First-principles data

GFN1-xTB (tight binding) predicts that willemite-II trisilicon tetranitride (+2% equibiaxial strain in (001)) has a volume per atom of 10.6 A^3/atom. When unstrained Si3N4 (P63/m) is measured, the volume is 10.40 Å³/atom (295 K, diffraction).
DFT-PBE gives Si2CGe [R3m, no. 160] (remark: doubtful: it includes the strain energy of another functional's geometry) a ΔE_f of 0.38 eV atom⁻¹.
HSE06@PBE predicts that Ga4Al4NP7 [Cm, no. 8] has a calculated bandgap of 0.92 eV.
PBE0 gives La4LuSc3O12 [P-1, no. 2] (shear strain of +4.5% between the [010] and [100] directions) a calculated min. direct gap of 6.611 eV.
DFT-r2SCAN gives Cu3PS4 [Pm] (+1.6% biaxial strain in the (001) plane) a lattice constant a of 6.008 Å, a lattice constant b of 4.007 Å, a cell length c of 5.905 Å, a mass per unit volume of 4.088 g/cm³, an average nearest-neighbor distance of 2.182 Å and a shortest center-to-vertex distance in the Cu coordination polyhedron of 2.226 Å.
DFT-PBE gives In2AlN3 [P3m1] (remark: doubtful: it includes the strain energy of another functional's geometry) a ΔE_f of -0.29 eV atom⁻¹.
DFT-PBEsol predicts that Pb3Zr2TiO9 [Pm] has an electron effective mass m* of 0.33 m_e.
WC gives Ti2TaVSi4 [Pmmm, no. 47] (-1.5% [010] uniaxial strain) a N(E) within ~0.2 eV of E_F of 0.563 states/eV per atom.
DFT (LDA) predicts that Li3TaNb2O9 [Cmmm, no. 65] has a calculated min. direct gap of 1.915 eV.
PBE+D3(BJ) predicts that Y5AsSe3Te3 [P3m1, no. 156] (using the Bi5AsSe3Te3 cell parameters) has a N(E) within ~0.4 eV of E_F of 0.585 states/eV per atom.
LDA (VWN) gives RuPdGe [P4/nmm] a N(E) within ~0.2 eV of E_F of 1.296 states/eV per atom.
DFT-PBE gives a sheet of SnPtSe4 an ionisation energy of 5.50 eV.